According to Stillinger-Weber (force field), Hg2Cd5S4Se3 [R3m] has a volume per atom of 26 A^3/atom.
According to PBEsol, LaRu2In2B [P4/mmm] has a volume per atom of 18 A^3/atom.
According to CHGNet 0.3.0 (machine-learned potential), Ni4ZnO8 [R-3m, rhombohedral] has a volume per atom of 11 A^3/atom.
At the r2SCAN+D3(BJ) level, CdI2-type SiS2 [P-3m1] (at 2 GPa) shows a volume per atom of 17 A^3/atom. Measurements on SiS2 (I-42d) at ambient pressure find a volume of 21.34 Å³/atom (diffraction).